First-principles data

Compound & Symmetry & System & Method & Remark & Result & lab value \\
\hline
ScGe$_{2}$SbSe$_{5}$ & P3m1 & +1.5% strain applied along the [1$\bar{1}$00] axis & HSE06 & - & calculated band gap 0.96 eV & - \\
Cu2MnGaSe4 & I-4 & - & PBEsol & - & unit-cell parameter a 5.522 Å; cell parameter along the c axis 11.19 Å; volumetric mass density 5.525 g/cm³; ⟨d$_{NN}$⟩ 2.389 Å; distance from gallium to the closest atom in its first coordination shell 2.428 Å; largest Ga–ligand distance in the first coordination shell 2.428 Å & - \\
HAlO2 & Pa-3 & started as P213 & HSE06@PBE & - & calculated lowest direct bandgap 7.336 eV & - \\
rock-salt ZnO & Fm$\bar{3}$m & - & PBEsol & doubtful & second-order elastic constant C$_{11}$ 257.4 GPa & - \\
AuCuSn$_{2}$ & P$\bar{3}$m1 & +1.2% strain applied along the [0001] axis & AM05+SOC & - & D(E) averaged from about 0.2 eV below to about 0.2 eV above E$_{F}$ 0.323 states/eV per atom; average Fermi velocity 11.18 10⁵ m/s & - \\
rutile CoF$_{2}$ & - & (001) biaxial strain, ε = +0.8% & HSE03 & - & maximum site-projected spin moment 2.788 μ_B & unstrained CoF2 (P42/mnm): ordered moment = 2.57 μB (for Co, at a low temperature) \\
RuMoN2 & P-3m1 & - & PBE & - & average volume per atom 10.0 Å^3/atom & - \\
Al3PAs2 & I-4m2 & -0.75% uniaxial strain along [100] & PBE & - & cell parameter along the c axis 17.00 Å; volumetric mass density 3.220 g/cm³; ⟨d$_{NN}$⟩ 2.434 Å; distance from arsenic to the closest atom in its first coordination shell 2.462 Å; largest As–ligand distance in the first coordination shell 2.467 Å; average transverse strain 0.183 % & - \\
Fe$_{3}$SiO$_{5}$ & Pmn2$_{1}$ & - & PBE+U & - & ΔE$_{f}$ -2.09 eV per atom & - \\
ordered Cd$_{0.25}$Zn$_{0.75}$Se$_{0.25}$Te$_{0.75}$ & Pmm2 & - & MACE-MPA-0 (machine-learned potential) & - & Hill-averaged shear modulus G$_{H}$ 19.19 GPa; Young's modulus E in the Hill approximation 50.39 GPa; Poisson's ratio ν$_{H}$ in the Hill approximation 0.313; longitudinal wave speed c$_{L}$ in a polycrystal 3.625 km s⁻¹; polycrystalline shear wave velocity 1.891 km s⁻¹; θ$_{D}$ from the mean sound velocity 203.2 K & - \\
BN & - & 2D sheet, +2.4% in-plane biaxial strain & PBEsol & - & ionization potential (IP) 5.99 eV & - \\
Fe$_{6}$GaSb & P$\bar{6}$m2 & AFM, alternating (0001) planes & LDA & doubtful: it includes the strain energy of another functional's geometry & total energy with respect to the ferromagnetically initialised solution 92.93 meV per Fe atom & - \\
InN & - & - & PBE & - & average volume per atom 16.1 Å^3/atom & volume = 15.39 Å³/atom (diffraction) \\
ordered CdSnS$_{1.5}$Se$_{0.5}$ & Cm & - & HSE06@PBE & - & calculated lowest direct bandgap 1.047 eV & - \\
Sc$_{2}$AlN$_{3}$ & C2/m & - & PBE & - & ΔE$_{f}$ -1.60 eV per atom & - \\
ordered GeS$_{0.5}$Te$_{0.5}$ & Pm & (100) biaxial strain, ε = +1.6% & SCAN & - & calculated band gap 0.41 eV & - \\